Calculated properties

formula	symmetry	case	measured	functional	result
MgGeO3 ilmenite	-	under biaxial strain of +3% in the (10-10) plane, other dimensions fixed	unstrained MgGeO3 (Pbca): optical gap = 5.68 eV (polycrystal, 295 K, diffuse reflectance)	HSE06	theoretical Eg 5.34 eV
BeBaGeO4	Cm	-	-	HSE06	ΔEf -2.56 eV atom⁻¹
HgAcO6I	P312	(0001) biaxial strain, ε = +1.5%	-	r2SCAN+D3(BJ)	cell volume per atom 15.7 Å3/atom
Zn2HgSe3	I212121	-	-	HSE06	cell volume per atom 22.5 Å3/atom
Cs2NaTaTe3Se	Cm	-	-	PBEsol	directionally averaged hole effective mass (harmonic mean) 0.720 m_e; VRH shear modulus G 5.34 GPa; Young's modulus (Voigt–Reuss–Hill average) 14.12 GPa; highest Γ-point phonon frequency of the simulation cell 273.4 1/cm; energy relative to the composition-weighted average of Cs2NaTaSe4 and Cs2NaTaTe4 in their I-42m forms -1.171 meV atom⁻¹; Voigt-Reuss-Hill Poisson ratio ν_VRH 0.323
In2AlP3	P63mc	-	-	PET-MAD-S 1.6+D3(BJ) (machine-learned potential)	isotropic average of the lattice thermal conductivity tensor at 300 K 30.91 W m⁻¹ K⁻¹; κL perpendicular to c at 300 K 34.34 W m⁻¹ K⁻¹; c-axis κ_lat at 300 K 24.06 W m⁻¹ K⁻¹; lattice thermal conductivity (κxx + κyy + κzz)/3 at 300 K with one isotope per element 31.02 W m⁻¹ K⁻¹
GaInSc6N8	R3m	-	-	r2SCAN	cell volume per atom 11.3 Å3/atom
Ga2MgSe3Te	P1	+1.5% strain applied along the [010] axis	-	HSE06	theoretical Eg 2.56 eV